First-principles data

When the (110) facet of zincblende CdS (space group F-43m, No. 216) (thickness t = 10.3 Å) is calculated with PBE+D3, the ionization potential is 5.8 eV. As measured, CdS (phase not stated) has an ionisation energy of 6.7 eV (single crystal, (110) face, 1x1 surface).
We ran LDA on a 2D sheet of Pt4SeS7 (space group P3m1, No. 156) (2L) (remark: doubtful) and found that its ionization potential is 5.7 eV.
We ran PBE0@PBE on the (110) facet of zincblende ZnTe (thickness t = 13.1 Å) and found that its ionization potential is 6.1 eV. In experiments on it, the ionisation energy is 5.75 eV ((110) face).
When the (100) facet of Cs2PdI6 (space group I4/mmm, No. 139) (thickness t = 13.3 Å) is calculated with r²SCAN, the ionization potential is 6.2 eV.
When the (100) facet of Ge2Si (space group Pmn2_1, No. 31) (film thickness: 6.0 Å, termination: H) is calculated with HSE06, the ionization potential is 5.2 eV.
When the (100) facet of monoclinic Ga2O3 (thickness t = 6.1 Å) is calculated with PBE, the ionization potential is 7.1 eV.
We ran r²SCAN on the (110) facet of chalcopyrite AgGaSe2 (thickness t = 8.4 Å) and found that its ionization potential is 5.9 eV.
When a sheet of ZnSn3O4 (space group I4mm) (2 layers) is calculated with r2SCAN+D3(BJ) (remark: doubtful), the ionization potential is 5.4 eV.
We ran revTPSS on the (100) facet of In2GaAs3 (space group I-4m2, No. 119) (thickness t = 8.4 Å) and found that its ionization potential is 4.9 eV.
We ran HSEsol on the (010) facet of BaAg2SnS4 (space group I222, No. 23) (thickness t = 10.7 Å) and found that its ionization potential is 6.1 eV.
We ran HSE06@PBE on the (110) facet of InAlN2 (space group I-42d, No. 122) (thickness t = 10.0 Å) and found that its ionization potential is 6.2 eV.
We ran PBE on the (010) facet of Au2S3 (space group Fdd2, No. 43) (thickness t = 10.8 Å) and found that its ionization potential is 5.2 eV.
When a 2D sheet of MnZnBr4 (space group P2/m, No. 10) (layer number N = 1) is calculated with HSE06, the ionization potential is 7.3 eV.
We ran revPBE on the (001) facet of SiS2 (space group Pa-3, No. 205) (thickness t = 8.5 Å) (remark: doubtful: the cells may differ in a second way, such as a distortion that only some of them made, so their differences needn't come from the stated change) and found that its ionization potential is 4.9 eV.
When Si on the B site in a sheet of BN (x_Si = 11.1%) is calculated with PBEsol (remark: doubtful), the ionization potential is 4.5 eV.
When the (010) surface of Ga3P2As (space group Imm2) (17.8 Å film) is calculated with RPBE, the ionization potential is 5.1 eV.
When the (010) surface of Ta2O5 (space group Cmmm) (19.5 Å film) is calculated with PBEsol, the ionization potential is 5.6 eV.
When the (11-20) facet of Ga2AlSb3 (space group P3m1, No. 156) (thickness t = 8.8 Å) is calculated with r²SCAN, the ionization potential is 4.9 eV.
We ran PBE on the (100) facet of LiCuBr2 (space group Pmn2_1, No. 31) (thickness t = 8.0 Å) and found that its ionization potential is 5.1 eV.
When the (001) facet of NbSeBr (space group F-43m, No. 216) (thickness t = 10.3 Å) is calculated with PBEsol, the ionization potential is 4.6 eV.
When the (001) facet of Al4SiO8 (space group C2/m, No. 12) (thickness t = 22.1 Å) is calculated with LDA, the ionization potential is 6.9 eV.
When the (11-20) facet of Cd2Zn3S4Se (space group R3m, No. 160) (thickness t = 7.9 Å) is calculated with r²SCAN, the ionization potential is 6.2 eV.
When the (010) surface of Al3PAsSb (space group Cm) (6.1 Å film) is calculated with revPBE, the ionization potential is 5.1 eV.
When a 2D sheet of BiSbSe3 (space group R3m, No. 160) (2L) is calculated with LDA, the ionization potential is 5.4 eV.
When the (110) surface of zinc-blende HgSe (space group F-43m) (17.4 Å film) is calculated with SCAN, the ionization potential is 5.4 eV. In experiments on HgSe (F-43m), the ionisation energy is 5.8 eV (photoelectric threshold).
We ran PBEsol on the (001) facet of ZnBi (space group Pbca, No. 61) (thickness t = 4.1 Å) and found that its ionization potential is 4.1 eV.
When a 2D sheet of CdI2-type H2ZnO2 (4L) is calculated with HSE06@PBE, the ionization potential is 5.3 eV.
When a sheet of InAlSeTe is calculated with WC (remark: doubtful), the ionization potential is 5.0 eV.
We ran LDA on a sheet of Hf4Se3S5 (space group Cm) (1 layer) and found that its ionization potential is 6.1 eV.
We ran RPBE on a 2D sheet of Hf2SnS3O3 (remark: doubtful) and found that its ionization potential is 5.7 eV.
We ran rev-vdW-DF2 on a 2D sheet of Sn3GeS8 (space group P2/m, No. 10) (2L) and found that its ionization potential is 6.8 eV.
When a 2D sheet of WS2 (space group P6_3/mmc, No. 194) (3L) is calculated with r²SCAN, the ionization potential is 5.3 eV. Experimentally, WS2 (R3m) has an ionisation energy of 5.74 eV (film, 1 layer).